Computed values

Li₄CaLaInTe₂ in No. 129 by DFT (r2SCAN) → atomic volume 27.3 Å^3/atom
CaBeF₄ (calcium fluoroberyllate) in No. 88 by DFT (r2SCAN) → atomic volume 10.8 Å^3/atom
CdZnSb₂ in No. 14 by DFT (r2SCAN) → atomic volume 26.9 Å^3/atom
ScSb(BO₃)₂ in No. 148 by DFT (r2SCAN) → atomic volume 11.1 Å^3/atom
YAlB₄ in No. 65 by DFT (r2SCAN) → atomic volume 10.2 Å^3/atom
MgPtTeO6 in P321 by hybrid DFT (HSE06) → atomic volume 10.6 Å^3/atom
GaAl4N5 in P3m1 by hybrid DFT (HSE06) → atomic volume 10.6 Å^3/atom
Na3Li2Ge3 in P63/mcm by DFT (r2SCAN) → atomic volume 20.4 Å^3/atom
RbCuSe4 in P212121 by r2SCAN+rVV10 → atomic volume 26.5 Å^3/atom
MgC₂ (magnesium acetylide) in No. 136 by hybrid DFT (HSE06) → atomic volume 12.7 Å^3/atom
Ir₄Pd₄Ge in No. 139 by DFT (r2SCAN) → atomic volume 14.5 Å^3/atom
tetragonal perovskite PbVO₃ by r2SCAN+U → atomic volume 13.7 Å^3/atom [experiment: volume = 13.49 Å³/atom (293 K, diffraction)]